{"formula": "PbSn₃Se₃S", "sg": "P4/mmm", "xc": "r²SCAN", "isotropic shear modulus μ (Hill approximation) [GPa]": 30.67, "Young's modulus E in the Hill approximation [GPa]": 77.61, "ν_VRH": 0.265, "longitudinal sound velocity vl (polycrystalline) [km s⁻¹]": 3.882, "speed of sound (shear waves, polycrystal) [km s⁻¹]": 2.194, "θD from elastic constants [K]": 241.8}
{"formula": "Hf3CN2", "sg": "I4/mmm", "case": "(110) surface, 11.4 Å film", "xc": "rev-vdW-DF2", "N(E) within ~0.2 eV of EF [states/eV per atom]": 0.242}
{"formula": "Zr₃Mg", "case": "(111)-oriented film, about 10 Å thick, with Sn for the outermost Mg", "xc": "PBEsol", "N(E) within ~0.2 eV of EF [states/eV per atom]": 1.360}
{"formula": "Al₃Ag₂", "case": "(001)-oriented film, about 10 Å thick (on the ordered crystal's own axes), with Ga for the outermost Al", "xc": "PBE", "average nearest-neighbor distance ⟨dNN⟩ [Å]": 2.700, "out-of-plane distance between the outermost atoms [Å]": 8.425, "nearest-neighbour distance from a substitution site to the rest of the slab [Å]": 2.733}
{"formula": "hexagonal close-packed Al", "xc": "CHGNet 0.3.0 (machine-learned potential)", "cell volume per atom [Å³ per atom]": 17, "measured": "Al (Fm-3m): volume = 16.41 Å³/atom (diffraction)"}
{"formula": "Tl₂Pt", "sg": "I4/mcm", "case": "neutral thallium-on-platinum antisite defect (Tl_Pt), 24-atom cell, Tl-rich", "xc": "PBE", "formation energy E_f [eV]": 1.1}
{"formula": "SiSn", "sg": "P3m1", "case": "Pb substituting for Sn (next to 4 Sn), 1 in 12", "xc": "PBE", "N(E) within ~0.4 eV of EF [states/eV per atom]": 0.190}
{"formula": "ordered Hf₀.₅Zr₀.₅Se₂", "sg": "C2/m", "case": "two-dimensional structure, 1 layer", "xc": "rev-vdW-DF2", "remark": "doubtful: it includes the strain energy of another functional's geometry", "ΔEf [eV per atom]": -1.3}
{"formula": "ilmenite-type SnMgO₃(11-20) surface", "sg": "R-3", "case": "7.9 Å film", "xc": "LDA", "E_vac − E_CBM [eV]": 5.7}
{"formula": "Pt₃SSe₅", "sg": "P31m", "case": "two-dimensional structure, 3 layers", "xc": "PBE+D3(BJ)", "average nearest-neighbor distance ⟨dNN⟩ [Å]": 2.472, "out-of-plane distance between the outermost atoms [Å]": 12.40, "average layer spacing d_avg [Å]": 4.882}
{"formula": "wurtzite CdTe", "sg": "P63mc", "xc": "PET-OMAD-S+D3(BJ) (machine-learned potential)", "ΔEf [eV per atom]": -0.3, "measured": "CdTe (F-43m): formation enthalpy = -102 kJ/mol (298 K)"}
{"formula": "FeSbAs(1 0 0) surface", "sg": "Pmn2₁", "case": "7.5 Å film", "xc": "PBE", "remark": "doubtful", "surface energy σ [J m⁻²]": 1.1}
{"formula": "VCoCu", "sg": "Imm2", "xc": "PBEsol", "cell volume per atom [Å³ per atom]": 11}
{"formula": "Ag₃Zn", "sg": "P6₃/mmc", "xc": "PET-OMAD-S (machine-learned potential)", "cell volume per atom [Å³ per atom]": 16}
{"formula": "NiCoCaP₂", "sg": "I-4m2", "xc": "PBEsol", "cell parameter a [Å]": 3.825, "c-axis lattice parameter [Å]": 9.328, "mass density [g cm⁻³]": 5.345, "average nearest-neighbor distance ⟨dNN⟩ [Å]": 2.379, "smallest interatomic separation [Å]": 2.237}
{"formula": "ordered GeSe₀.₅S₀.₅", "sg": "Pmc2₁", "case": "two-dimensional structure, 2 layers", "xc": "HSE06@PBE", "remark": "doubtful", "E_vac − E_CBM [eV]": 3.2}
{"formula": "PdAs2", "sg": "Pa-3", "case": "(001) surface, 11.9 Å film", "xc": "r²SCAN", "work function φ [eV]": 5.0}
{"formula": "Ga₃As₂P(1 0 0) surface", "sg": "I-4m2", "case": "10.0 Å film", "xc": "r²SCAN", "VBM depth below vacuum [eV]": 5.3}
{"formula": "CsCl-type CsAu", "sg": "Pm-3m", "case": "(110) surface, 15.5 Å film", "xc": "PBE", "calculated energy gap [eV]": 1.3, "measured": "bulk CsAu (Pm-3m): band gap = 2.5 eV"}
{"formula": "stishovite (SiO₂)", "case": "(0 0 1) face, 5.4 Å film", "xc": "r²SCAN", "E_vac − E_CBM [eV]": 3.3, "measured": "SiO2 (amorphous): electron affinity = 0.9 eV (300 K, approximate)"}
{"formula": "InYN₂", "sg": "R-3m", "xc": "PBEsol", "cell parameter a [Å]": 3.407, "c-axis lattice parameter [Å]": 15.96}
{"formula": "In₃P₂As(11-20) surface", "sg": "P3m1", "case": "4.2 Å film", "xc": "PBEsol", "VBM depth below vacuum [eV]": 5.2}
{"formula": "Ba2Ag2PBi", "sg": "P-6m2", "case": "(11-20) surface, 9.4 Å film", "xc": "PBEsol", "surface energy σ [J m⁻²]": 0.7}
{"formula": "In2SeS", "sg": "R3m", "case": "sheet, 1 layer", "xc": "HSE06@PBE", "remark": "doubtful", "VBM depth below vacuum [eV]": 6.8}
{"formula": "SnSi₅C₆", "sg": "Pm", "xc": "GFN1-xTB (tight binding)", "compression modulus [GPa]": 197}
{"formula": "rhombohedral PbCs₄Br₆", "xc": "PBE", "calculated energy gap [eV]": 3.9, "measured": "optical gap = 3.6 eV (powder, 295 K, diffuse reflectance)"}
{"formula": "TiZr₂HfS₈", "case": "two-dimensional structure", "xc": "r²SCAN", "ΔEf [eV per atom]": -1.7}
{"formula": "Fe₂BaS₃(1 1 0) surface", "sg": "Cmcm", "case": "6.8 Å film", "xc": "PBE", "work function φ [eV]": 3.4}
{"formula": "WNb₂CN₂", "sg": "P3m1", "case": "sulfur-for-nitrogen substitution (S_N) (next to 6 Nb), 1 in 8", "xc": "PBEsol", "substitution energy E_sub [eV]": 2.0}
{"formula": "orthorhombic CoMnSi(0 1 0) surface", "case": "7.2 Å film", "xc": "PET-OMat-S (machine-learned potential)", "surface energy σ [J m⁻²]": 2.4}
{"formula": "NiCu(1 1 0) surface", "sg": "P4/mmm", "case": "7.0 Å film", "xc": "WC", "N(E) within ~0.2 eV of EF [states/eV per atom]": 1.127, "near-EF spin polarization [%]": -62.62, "largest atomic spin magnetic moment [μB]": 0.718}
{"formula": "wurtzite BP(11-20) surface", "sg": "P6₃mc", "case": "11.2 Å film", "xc": "PBE", "VBM depth below vacuum [eV]": 5.4}